DFT results

When BiGaO3 in P63/mmc is calculated with mBJ, the calculated band gap is 2.57 eV. We ran PBEsol on Si7Ge in Cm and found that its calculated band gap is 0.25 eV. When SnCoLa2O6 in P4/mmm is calculated with PBEsol, the formation energy is -2.36 eV per atom. We ran PBE on FeB in Pnma and found that its N(EF) is 0.816 states/eV per atom, its spin polarization ratio near the Fermi energy is -79.09 % and its maximum spin magnetic moment on a single atom is 1.178 Bohr magnetons. As measured, it has an ordered moment of 1.1 μB (for Fe, 4 K, magnetisation). We ran PBE on NbHfO4 in Pc and found that its electronic density of states near the Fermi level (within about 0.4 eV) is 0.421 states/eV per atom. When tetragonal tin monophosphide (under biaxial strain of -2% in the (001) plane) is calculated with PET-MAD-S 1.6 (machine-learned potential) (remark: without LO-TO splitting), the top zone-centre optical mode is 284 cm^-1. When GeSi3O8 in C2/m (-2.4% biaxial strain in the (001) plane, other dimensions held) is calculated with SevenNet-0 (machine-learned potential) (remark: without LO-TO splitting), the top zone-centre optical mode is 984 cm^-1. We ran BLYP on Co4Ru2MoW in Amm2 and found that its formation energy is -0.07 eV per atom. We ran PBEsol on AlB2N3 in P6_3/mmc (pressure: 6 GPa) and found that its effective mass of electrons is 0.45 m₀. We ran PBEsol on AlTiGd2O6 in P4/mmm and found that its mean atomic volume is 10.9 Å3/atom. We ran Stillinger-Weber (force field) on Zn2SSe in P3m1 (under biaxial strain of -4.5% in the (0001) plane, other dimensions fixed) and found that its total energy per atom referenced to zero strain is 67.26 meV/atom and its average in-plane stress (σxx + σyy)/2 (tensile > 0) is -14.31 GPa. When Zn3Se2Te in P-3m1 is calculated with PET-OMat-S (machine-learned potential) (remark: without LO-TO splitting), the top zone-centre optical mode is 158 cm^-1.